[rVV10] C10H10Br2N2 (space group P-1), P = 2 GPa: V/N = 10.4 Å3/atom
[r2SCAN meta-GGA] Fe5Ge2 (space group Ibam), -2% biaxial strain in the (001) plane (remark: doubtful: it relaxed to a cell whose proportions differ from the given one's by over 8%): V/N = 12.6 Å3/atom
[r2SCAN meta-GGA] Ir2Ta (space group Cmmm): V/N = 15.3 Å3/atom
[HSE06+D3(BJ)] In2Ga2Se3Te3 (space group P2/m): V/N = 25.0 Å3/atom
[r²SCAN+rVV10] Ir2ScHf (space group Fm-3m): V/N = 16.9 Å3/atom
[r2SCAN meta-GGA] Cu3Au-type Ir3V, P = 2 GPa: V/N = 13.7 Å3/atom; vs expt.: Ir3V (Pm-3m) at ambient pressure: volume 13.83 Å³/atom (diffraction)
[rVV10] Ni5Zn (space group Cmmm): V/N = 11.4 Å3/atom
[GGA-PBEsol] Zn5MgS6 (space group C222), under uniaxial strain of -2% in the [001] direction: V/N = 19.7 Å3/atom